First-principles data

trigonal Si$_6$CGe$_5$ in P3m1
functional: DFT (PBE)
near-Fermi-level density of states (DOS, window half-width ≈ 0.4 eV): 0.080 states/eV per atom

fluorite-type Al$_2$Cu in Fm$\bar{3}$m
functional: r2SCAN meta-GGA
lowest optical-branch frequency at the BZ center (negative for an imaginary mode): 268.7 1/cm

sodium tetraiodoaluminate, nanosheet
functional: HSE06 hybrid DFT
EA: 3.8 eV

trigonal MoSTe in P3m1
functional: PBE+D3(BJ)
average volume per atom: 20 Å³ per atom

cubic scandium nitride in Fm$\bar{3}$m, at the lattice parameters of TiN
functional: PET-OMat-S (machine-learned potential)
bulk modulus B$_0$: 388 GPa
experiment: ScN (Fm-3m): bulk modulus = 221 GPa (powder, synchrotron XRD in a diamond anvil cell to 53.9 GPa)

cubic tin disulfide in Fd$\bar{3}$m
functional: DFT (PBEsol)
average volume per atom: 23 Å³ per atom

trigonal lanthanum scandate in P3m1, pressure: 4 GPa
functional: HSE06 hybrid DFT
computed bandgap energy: 5.2 eV
experiment: LaScO3 (Pnma) at ambient pressure: band gap = 6.0 eV (onset of optical conductivity)

trigonal TiSn$_3$S$_7$Se in P3m1
functional: rev-vdW-DF2
average volume per atom: 23 Å³ per atom

orthorhombic ordered GaP$_{0.75}$Sb$_{0.25}$ in Amm2, +1% strain applied along the [100] axis
functional: DFT (PBE)
longest P–X distance (X = first-shell neighbor): 2.478 Å
mean strain normal to the load axis: -0.216 %

Na2KVF6 in Fm-3m
functional: DFT (PBE)
near-Fermi-level density of states (DOS, window half-width ≈ 0.2 eV): 0.750 states/eV per atom
spin polarization ratio near the Fermi energy: 100 %
maximum local spin moment: 2.034 μ_B

Mg2Pt2TlHgSi2 in P3m1, +2.4% biaxial strain in the (0001) plane
functional: DFT (PBE)
ε$_{zz}$ (z normal to the (0001) plane): -2.228 %

Li4In2PbSn in R-3m
functional: DFT (PBEsol)
near-Fermi-level density of states (DOS, window half-width ≈ 0.2 eV): 0.342 states/eV per atom